Within PBEsol, CaO (at the r²SCAN equilibrium geometry) (remark: on the structure from r²SCAN, of the electrons alone, at long wavelengths) is found to have a refractive index of 1.96 and a birefringence of 0.000. When it is measured, the refractive index is 1.838 (lime, at 589 nm).
Within AM05, garnet-type Co3Al2Si3O12 is found to have a theoretical least direct gap of 0.61 eV.
EuF2 (Fm-3m) was studied in B3LYP, where its TO phonon at Γ equals 175 cm⁻¹. Experiment gives it a zone-centre TO phonon of 194 cm⁻¹ (fluorite, infrared-active F1u mode).
Cs2AgBiBr6 double perovskite was studied in r2SCAN, where its cohesive energy equals 2.75 eV per atom.
Within revPBE+D3, Na2In2GeS6 (Cc) is found to have a volume of 24.2 Å³ per atom. In experiments on Na2In2GeS6 (Cc), the volume is 25.07 Å³/atom (293 K, diffraction).
Within vdW-DF-cx, β-FeSi2 is found to have a spin moment of Fe of 0.00 μB.
tetragonal BiOBr (P4/nmm) was studied in HSE06, where its theoretical least direct gap equals 3.68 eV. Experimentally, it has a smallest direct gap of 3.0 eV (293 K, optical absorption).
Within PBE0, Pb3Bi(PO4)3 (Cc) (on the r2SCAN structure) is found to have a theoretical band gap of 5.80 eV.
gamma′-Fe4N (Pm-3m) was studied in PBE, where its volume equals 10.9 Å³ per atom. Measurements on Fe4N (P-43m) find a volume of 10.89 Å³/atom (diffraction).
Within r²SCAN, under hydrostatic pressure, siderite (FeCO3) is found to have a bulk modulus of 120 GPa. When it is measured, the bulk modulus is 117 GPa (siderite, 300 K).
Zn2MoO4(TeO3) (P2_1) was studied in LAK, where its energy of formation equals -1.81 eV per atom.
Within PBEsol, at 300 K with vibrations, on the crystal relaxed again in that, rock salt NaBr is found to have a volume of 27.1 Å³ per atom. Experimentally, it has a volume of 26.64 Å³/atom (diffraction).
Within PBE0, witherite (BaCO3) is found to have an energy of formation of -2.38 eV per atom. As measured, it has a formation enthalpy of -1213 kJ/mol (witherite, 298 K).
Within r²SCAN0, 1T-GeI2 (r2SCAN+rVV10 optimized structure) is found to have a theoretical least direct gap of 3.42 eV. In experiments on it, the band gap is 2.59 eV (optical measurement).
CaGa2O4 (Pna21) was studied in B3LYP (remark: of the electrons alone, at long wavelengths), where its refractive index equals 1.76 and its birefringence equals 0.0410. Measurements on CaGa2O4 (phase not stated) find a refractive index of 1.751 (at 589 nm, least principal value).
La5Si3 (I4/mcm) was studied in r²SCAN+rVV10, where its net moment equals 0.11 μB per atom.